{"compound": "Cd2Sn2SSe3", "space_group": "P3m1", "method": "PBEsol", "wavenumber of the lowest-lying optical phonon at the Brillouin zone centre (negative if imaginary) [cm^-1]": -26.91}
{"compound": "trigonal InGa2Al3Sb6 (indium gallium aluminum antimonide)", "space_group": "P3m1, No. 156", "system": "-2% (11-20) biaxial strain", "method": "r2SCAN", "V/N [Å^3/atom]": 29}
{"compound": "orthorhombic PtAu2Hg intermetallic", "space_group": "Cmm2, No. 35", "method": "HISS", "density of electronic states g(E) within roughly 0.4 eV on either side of the Fermi level [states/eV per atom]": 0.240}
{"compound": "cubic LiZrRuAs (lithium zirconium ruthenium arsenide)", "space_group": "F-43m, No. 216", "method": "HSE06", "calculated direct band gap [eV]": 2.146, "harmonic average of the effective mass of holes over crystal directions [m_e]": 0.582}
{"compound": "LiHg2AlSe4", "space_group": "I-4", "method": "optB88-vdW", "ΔHf [eV atom⁻¹]": -0.8}
{"compound": "monoclinic CuNiO2 (copper nickel oxide)", "space_group": "C2/m, No. 12", "system": "+0.5% (001) biaxial strain", "method": "r2SCAN+rVV10", "remark": "doubtful", "largest local magnetic moment (spin contribution) [Bohr magnetons]": 1.553, "ΔE vs. the undeformed cell [meV/atom]": 0.434, "mean biaxial stress (tension positive) [GPa]": 1.483}
{"compound": "tetragonal Ti3Ag2Ga intermetallic", "space_group": "P4/mmm, No. 123", "method": "r2SCAN", "remark": "doubtful", "unscreened plasma frequency along c [eV]": 2.419}
{"compound": "BaFe2C2", "space_group": "I4/mmm", "method": "MACE-MPA-0 (machine-learned potential)", "bulk modulus B0 [GPa]": 114}
{"compound": "tetragonal BeCN2", "space_group": "I-4m2, No. 119", "method": "DD-r2SCANH", "calculated E_gap [eV]": 6.2}
{"compound": "NbAl4", "space_group": "R-3m", "method": "PBEsol", "ρλ figure of merit for c-axis transport [10⁻¹⁶ Ω m²]": 9.993}
{"compound": "monoclinic ScHfTi2C4 (scandium hafnium titanium carbide)", "space_group": "P2/m, No. 10", "method": "MS0", "density of electronic states g(E) within roughly 0.2 eV on either side of the Fermi level [states/eV per atom]": 0.275}
{"compound": "monoclinic AsSbSc2Se6", "space_group": "Pm, No. 6", "method": "HSE06", "calculated E_gap [eV]": 1.1}
{"compound": "KRh2P2", "space_group": "I4/mmm", "method": "r2SCAN", "V/N [Å^3/atom]": 20, "measured": "volume 19.59 Å³/atom (diffraction)"}
{"compound": "Ta2GaC MAX phase", "space_group": "P63/mmc", "system": "+2.4% uniaxial strain along [1-100], other dimensions held", "method": "PBEsol", "remark": "without LO-TO splitting", "highest phonon wavenumber at q = 0 (without LO–TO splitting) [cm^-1]": 681}
{"compound": "tetragonal CdHg2SeTe2", "space_group": "I-4m2, No. 119", "method": "PBEsol", "ΔHf [eV atom⁻¹]": -0.2}
{"compound": "Ta3NbRh4In2", "space_group": "Amm2", "method": "PET-OMat-S (machine-learned potential)", "ΔHf [eV atom⁻¹]": -0.4}